rhombohedral ordered In₀.₃₇₅Ga₀.₆₂₅As (space group #160) (at 2 gigapascals) was studied in DFT-r2SCAN, where its theoretical minimum vertical band gap equals 0.340 eV.
Within DFT-r2SCAN, tetragonal FrK₂NbO₄ (space group #121) ([110]–[001] shear strain: +1.5%) is found to have a theoretical minimum vertical band gap of 4.255 eV.
TlSe-type thallium indium ditelluride was studied in DFT (LDA), where its theoretical minimum vertical band gap equals 0.587 eV.
Within DD-RSH-CAM, rhombohedral barium stannate (space group #148) (at 5 gigapascals) is found to have a theoretical minimum vertical band gap of 6.392 eV. Experimentally, BaSnO3 (cubic perovskite, Pm-3m) at ambient pressure has a smallest direct gap of 3.1 eV (single crystal, optical transmission).
Within HSE06+D3(BJ), trigonal Se₆Sn₂Zr (space group #164) is found to have a theoretical minimum vertical band gap of 1.606 eV.
Within evGW0@r²SCAN, Ag7Zr6F31 (space group R-3) is found to have a theoretical minimum vertical band gap of 6.321 eV.
orthorhombic BaO₄Pb₃ (space group #65) was studied in mBEEF, where its theoretical minimum vertical band gap equals 0.624 eV.
triclinic C₆H₁₀Br₂HgN₂S₄ (space group #2) was studied in PBEsol+D3(BJ), where its theoretical minimum vertical band gap equals 2.921 eV.